With HSE06, we obtain for CuCdHgGaS4 (I-4) a theoretical lowest direct bandgap of 1.508 eV.
With evGW@r2SCAN, we obtain for GaBrI2 (P-1) (at 4 GPa) a theoretical lowest direct bandgap of 3.936 eV.
Calculations on trigonal Cd3HgSSe3 (No. 156) with SCAN0 yield a theoretical lowest direct bandgap of 1.884 eV.
When CdFe2O4 (alloy, Fd-3m) is measured, the smallest direct gap is 2.1 eV (film, 130 nm, optical absorption). With HSE06, we obtain for CdFe2O4 (Imma) a theoretical lowest direct bandgap of 2.592 eV, a Hill shear modulus of 66.14 GPa, an isotropic Young's modulus in the Voigt–Reuss–Hill (VRH) scheme of 176.5 GPa, a maximum local spin moment of 4.123 μ_B, a Poisson's ratio (Voigt–Reuss–Hill average) of 0.334 and a polycrystalline longitudinal elastic wave velocity vl of 6.727 km/s.
With HSE06+D3, we obtain for monoclinic C5H4O3 (No. 14) (under 2 GPa pressure) a theoretical lowest direct bandgap of 4.559 eV and a reciprocal of the direction-averaged inverse hole effective mass of 6.399 m_e.
Calculations on cubic cesium potassium yttrium bromide Cs2KYBr6 (No. 225) ((001)-plane biaxial strain: +2.4%) with GW (G0W0@HSE06) yield a theoretical lowest direct bandgap of 6.888 eV.
Calculations on monoclinic In3Al5PAs7 (No. 6) with PBEsol yield a theoretical lowest direct bandgap of 0.991 eV.
Calculations on Ba2CdAs2 (Ibam) with GLLB-SC yield a theoretical lowest direct bandgap of 1.944 eV.
Calculations on a 2D sheet of PbFI (uniaxially strained in-plane by +2%, normal to a shortest lattice vector, remaining dimensions unchanged) with N12-SX yield a theoretical lowest direct bandgap of 3.635 eV, an energy difference ΔE with respect to the unstrained lattice of 1.085 meV atom⁻¹ and a uniaxial stress (tension positive) of 0.914 N/m.
Experiment gives Al4SiC4 (hexagonal wurtzite-type Al4SiC4, P63mc) at ambient pressure a smallest direct gap of 3.2 eV (phase modulated spectroscopic ellipsometry). Calculations on hexagonal Al4SiC4 (No. 186) (under 4.5 GPa pressure) with B1WC yield a theoretical lowest direct bandgap of 2.777 eV.
Calculations on tetragonal BeAg2GeS4 (No. 121) (fixed BeAg2SnS4 cell) with HSE06 yield a theoretical lowest direct bandgap of 1.703 eV.
Calculations on rhombohedral GeSb2S4 (No. 160) ((0001)-plane biaxial strain: -0.8%) with PBEsol0 yield a theoretical lowest direct bandgap of 0.616 eV.
Experiment gives unstrained BaCu2Se2 (Pnma) a band gap of 1.63 eV (diffuse reflectance). Calculations on α-BaCu2Se2 ((001) in-plane biaxial strain of +3%, no out-of-plane cell relaxation) with GW (G0W0@r2SCAN) yield a theoretical lowest direct bandgap of 1.032 eV and a median optical transition energy of 4.386 eV.
Calculations on triclinic C12H14N4O6Zn (No. 2) with LDA yield a theoretical lowest direct bandgap of 2.329 eV.
Calculations on Al7PAs2Sb4 (R3m) with GW (G0W0@PBEsol) yield a theoretical lowest direct bandgap of 1.122 eV.
With PBE0@PBE, we obtain for tetragonal rubidium lithium selenide RbLiSe (No. 129) a theoretical lowest direct bandgap of 4.163 eV.
With HSE06, we obtain for orthorhombic barium titanium oxide Ba3Ti2O7 (No. 44) ((010)-plane biaxial strain: -3%) a theoretical lowest direct bandgap of 3.490 eV.
With HSEsol, we obtain for rhombohedral AgAsSeS (No. 160) a theoretical lowest direct bandgap of 1.330 eV.
Calculations on orthorhombic magnesium lead mercury telluride MgPb2Hg2Te5 (No. 44) with TPSS yield a theoretical lowest direct bandgap of 1.010 eV.
With rev-vdW-DF2, we obtain for trigonal zirconium tin sulfide ZrSn2S6 (No. 162) a theoretical lowest direct bandgap of 0.578 eV.
Calculations on monoclinic B6As5Sb (No. 6) with GLLB-SC yield a theoretical lowest direct bandgap of 1.493 eV.
With LDA, we obtain for orthorhombic Ge2N2O (No. 44) a theoretical lowest direct bandgap of 3.621 eV.
Calculations on cubic Si3As4 (No. 215) with HSE06+D3(BJ) yield a theoretical lowest direct bandgap of 1.037 eV.
Calculations on BaSrYTaO6 (I-4) with PBEsol yield a theoretical lowest direct bandgap of 3.846 eV.
With LDA, we obtain for monoclinic TaNbI6Br2 (No. 5) (-0.75% axial strain in the [010] direction) (remark: doubtful: the gap is so narrow that the bands may be crossed or inverted) a theoretical lowest direct bandgap of 0.170 eV.
Calculations on trigonal Hf3SnS5Se3 (No. 156) with rev-vdW-DF2 yield a theoretical lowest direct bandgap of 0.844 eV.
With HSE06, we obtain for monoclinic Ag2HgSiS2Se2 (No. 5) a theoretical lowest direct bandgap of 1.433 eV.
Calculations on cyclododecasulfur (sulfur) with GW (G0W0@r2SCAN) yield a theoretical lowest direct bandgap of 3.851 eV.
Calculations on monoclinic zinc nitride ZnN6 (No. 5) ((001)-plane biaxial strain: -3%) with optPBE-vdW yield a theoretical lowest direct bandgap of 3.599 eV.
With PBE0, we obtain for trigonal Zn3In3Si2TaO14 (No. 150) a theoretical lowest direct bandgap of 4.450 eV.
Calculations on cubic AgBC4N4 (silver tetracyanoborate) (No. 215) with HSE06 yield a theoretical lowest direct bandgap of 6.166 eV.
With WC, we obtain for monoclinic Ba6SSe3Te2 (No. 12) ((100) in-plane biaxial strain of -2.4%, no out-of-plane cell relaxation) a theoretical lowest direct bandgap of 1.928 eV.